Calculated properties

| Crystal | Space group | System | Theory | Compression modulus [GPa] | experimental value |
|---|---|---|---|---|---|
| CdAl2O4 | Imma | - | SevenNet-l3i5 (machine-learned potential) | 187 | - |
| Hf8N5 | P-4m2 | - | PET-OMat-S (machine-learned potential) | 196 | - |
| AgCo3 | Imm2 | - | MACE-MPA-0 (machine-learned potential) | 155 | - |
| CoNi2Cu2 | R3m | - | EAM (force field) | 150 | - |
| Fe (iron) | Fm-3m | - | MACE-MPA-0 (machine-learned potential) | 64 | Fe (Im-3m): bulk modulus = 168.3 GPa (300 K) |
| MoReO6 | P4mm | - | PBE | 178 | - |
| Lu2CaS4 | Fd-3m | - | MACE-MPA-0 (machine-learned potential) | 60 | - |
| RuCa2H6 | Fm-3m | - | PBE | 57 | - |
| ZnHgSe2 | P3m1 | - | PBE | 48 | - |
| B2AlAs3 | Imm2 | - | r²SCAN | 111 | - |
| MoW2N3 | P-6m2 | - | PBE | 351 | - |
| NbMoS3Se | Pm | - | GFN1-xTB (tight binding) | 58 | - |
| SnGe | F-43m | - | GFN1-xTB (tight binding) | 65 | - |
| Zn5CdS3Se3 | P3m1 | - | MACE-MPA-0 (machine-learned potential) | 58 | - |
| GaP (gallium(III) phosphide) | Pa-3 | - | GFN1-xTB (tight binding) | 64 | GaP (F-43m): bulk modulus = 89.3 GPa |
| InGaAs2 | P3m1 | on the lattice of InGaSb2 | PBE+D4 | 17 | - |
| AlInZr4C2 | P-6m2 | - | PET-OMat-S (machine-learned potential) | 113 | - |
| Mo2ZrCN2 | I4/mmm | - | PET-OMat-S (machine-learned potential) | 262 | - |
| PtCu3Al | R3m | - | EAM (force field) | 106 | - |
| VO2 (vanadium dioxide) | P2_1/c | - | PET-OMat-S (machine-learned potential) | 214 | bulk modulus = 213 GPa (monoclinic M1, 300 K, high-pressure powder XRD) |
| HfGeSi4N8 | Pm | - | PBE | 193 | - |
| SnTiCa2O6 | P4/mmm | - | rigid-ion Morse (force field) | 167 | - |
| SnPb3 | R3m | - | PBE | 28 | - |
| 2H-silicon carbide | - | started as wurtzite | PBEsol | 222 | SiC (phase not stated): bulk modulus = 224 GPa |
| AlCdCoRu | P4mm | - | MACE-MPA-0 (machine-learned potential) | 123 | - |
| AlIn2BSb4 | Cm | - | PET-OMAD-S (machine-learned potential) | 51 | - |
| Sn2Si4CGe5 | P1 | - | GFN1-xTB (tight binding) | 78 | - |
| Ag3Zn3SnGe | Pm | - | MACE-MPA-0 (machine-learned potential) | 56 | - |
| Ga4NAs2Sb | Pmm2 | - | PET-OMAD-S (machine-learned potential) | 75 | - |
| Cu3BrI2 | Cc | - | vdW-DF | 38 | - |
| NiAg | R-3m | - | MACE-MPA-0 (machine-learned potential) | 123 | - |
| Hg2BeTe3 | P3m1 | - | PBEsol | 45 | - |